Computed values

Task: estimate the DFT-PBEsol result for antifluorite PtK2Cl6.
Answer: density 3.524 g/cm³, mean distance to the nearest neighbour 2.564 Å, lattice constant a 9.712 Å and mean distance from the K site to its 12 nearest neighbours 3.436 Å
In the lab, it shows a density of 3.499 g/cm³ and a = 9.76 Å (PtK2Cl6 type).

Task: estimate the DFT-PBEsol result for rhombohedral BiNbLi2O6 (R3, rhombohedral) (R3 configuration, 54% heteroatomic pairs).
Answer: density 5.748 g/cm³, mean distance to the nearest neighbour 1.959 Å, lattice constant a 5.341 Å and lattice constant c 28.90 Å

Task: estimate the DFT-PBEsol result for hexagonal TiNbTaN3 (P-62c, hexagonal).
Answer: density 9.278 g/cm³, mean distance to the nearest neighbour 2.063 Å, lattice constant a 5.142 Å and lattice constant c 5.686 Å

Task: estimate the DFT-PBEsol result for hexagonal Li3Sb.
Answer: density 3.071 g/cm³, mean distance to the nearest neighbour 2.681 Å, lattice constant a 4.643 Å, lattice constant c 8.258 Å and mean distance from the Sb site to its 11 nearest neighbours 2.873 Å
Experimentally, it has a density of 2.96 g/cm³ (α, Na3As type, high-temperature modification) and a = 4.7, c = 8.31 Å (Na3As type).

Task: estimate the DFT-PBE result for tetragonal In2HgS4 (P-42m, tetragonal).
Answer: density 4.904 g/cm³, mean distance to the nearest neighbour 2.520 Å, lattice constant a 5.655 Å, lattice constant c 5.914 Å and mean distance from the In site to its 4 nearest neighbours 2.508 Å
When In2HgS4 (spinel, Fd-3m) is measured, the density is 5.79 g/cm³.

Task: estimate the rev-vdW-DF2 result for cubic perovskite MoPbO3.
Answer: density 9.100 g/cm³, mean distance to the nearest neighbour 2.166 Å, lattice constant a 4.002 Å and mean distance from the Mo site to its first shell of neighbours 2.001 Å
As measured, it has a = 3.999 Å (neutron powder diffraction at room temperature).

Task: estimate the DFT-PBEsol result for GeTiO4 (Cmmm).
Answer: density 5.143 g/cm³, mean distance to the nearest neighbour 1.912 Å, lattice constant a 6.403 Å, lattice constant b 6.429 Å, lattice constant c 2.894 Å and mean distance from the Ti site to its 6 nearest neighbours 1.948 Å

Task: estimate the DFT-PBE result for Ni.
Answer: density 8.947 g/cm³, mean distance to the nearest neighbour 2.488 Å, lattice constant a 3.519 Å and mean distance from the Ni site to its 12 nearest neighbours 2.488 Å
Experimentally, Ni (Fm-3m) has a density of 8.902 g/cm³ (cubic close-packed, 298 K) and a = 3.52 Å.